Calculated properties

| Compound | Symmetry | System | Theory | Remark | Result | expt. |
|---|---|---|---|---|---|---|
| monoclinic In₃Al₃P₅Sb | Cm | - | DFT-HSE06 | - | computed widest gap near the Fermi level 1.516 eV; computed gap between filled and empty levels 1.516 eV | - |
| orthorhombic Zn₃SeTe₂ | Pmm2 | - | r2SCANh | - | computed widest gap near the Fermi level 1.981 eV; computed gap between filled and empty levels 1.981 eV | - |
| monoclinic SbGaS₂Te | Cc | substitutional Bi on the Te site (BiTe), 1 in 6 | WC | doubtful | computed widest gap near the Fermi level 0.619 eV | - |
| hexagonal CaF₂ | P6̄2m | neutral Ca vacancy (VCa) (site 1 of 2), 27-atom cell | DFT-PBEsol | - | computed widest gap near the Fermi level 6.879 eV; computed gap between filled and empty levels 0.000 eV | undoped CaF2 (Fm-3m): band gap = 11.8 eV (indirect) |
| monoclinic YSc₄In₃N₈ | P2/m | - | HISS | - | computed widest gap near the Fermi level 2.728 eV; computed gap between filled and empty levels 2.728 eV | - |
| triclinic Cd₃Zn₄Te₇ | P1 | substitutional Bi on the Te site (BiTe) (site 3 of 7), 1 in 14 | DFT-PBEsol | - | computed widest gap near the Fermi level 0.467 eV; computed gap between filled and empty levels 0.000 eV | - |
| cubic Cs₂NaAlF₆ | Fm3̄m | substitutional H on the F site (HF), 1 in 24 | PBEsol+D3(BJ) | - | computed widest gap near the Fermi level 5.158 eV; computed gap between filled and empty levels 5.158 eV | - |
| monoclinic Mg₃WO₆ | P2₁/c | substitutional vanadium on the W site, 1 in 4 | DFT-HSE06 | - | computed widest gap near the Fermi level 2.670 eV; computed gap between filled and empty levels 0.660 eV; net spin moment of the cell 1 μB; largest spin moment on one atom 0.266 μB | - |
| wurtz-stannite Cu₂HgSiSe₄ | - | substitutional Fe on the Hg site (FeHg), 1 in 4 | HSE12 | - | computed widest gap near the Fermi level 1.613 eV; computed gap between filled and empty levels 1.613 eV; net spin moment of the cell 4 μB; largest spin moment on one atom 3.646 μB | - |
| tetragonal ordered Sn₀.₁₈₇₅Si₀.₃₁₂₅Ge₀.₅ | I4̄ | - | BLYP | - | computed widest gap near the Fermi level 0.464 eV; computed gap between filled and empty levels 0.464 eV | - |
| monoclinic CaMoO₄ | C2/m | - | AM05 | - | computed widest gap near the Fermi level 4.128 eV; computed gap between filled and empty levels 4.128 eV | CaMoO4 (I41/a): band gap = 3.87 eV (powder, optical band gap) |
| tetragonal NaGaGeS₄ | I4̄ | - | DD-r2SCANH | - | computed widest gap near the Fermi level 4.777 eV; computed gap between filled and empty levels 4.777 eV | - |
| trigonal KGeO₆I | P312 | - | DFT-HSE06 | - | computed widest gap near the Fermi level 4.637 eV; computed gap between filled and empty levels 4.637 eV | - |
| MgZn2O3 | I4/mmm | - | r2SCAN+D4 | - | computed widest gap near the Fermi level 2.335 eV; computed gap between filled and empty levels 2.335 eV | MgZn2O3 (alloy, P63mc): band gap = 3.99 eV (film, optical transmission) |
| hexagonal TlBr | P6₃/mmc | substitutional Pb on the Tl site (PbTl), 1 in 18 | DFT-r2SCAN | - | computed widest gap near the Fermi level 2.144 eV; computed gap between filled and empty levels 0.000 eV | undoped TlBr (Pm-3m): band gap = 2.8 eV |
| triclinic Cs₂Li₂TiO₄ | P1̄ | substitutional As on the O site (AsO) (site 2 of 4), 1 in 16 | DFT-HSE06 | doubtful: it relaxed to a cell whose proportions differ from the given one's by over 8% | computed widest gap near the Fermi level 1.780 eV; computed gap between filled and empty levels 1.326 eV; net spin moment of the cell 1 μB; largest spin moment on one atom 0.464 μB | - |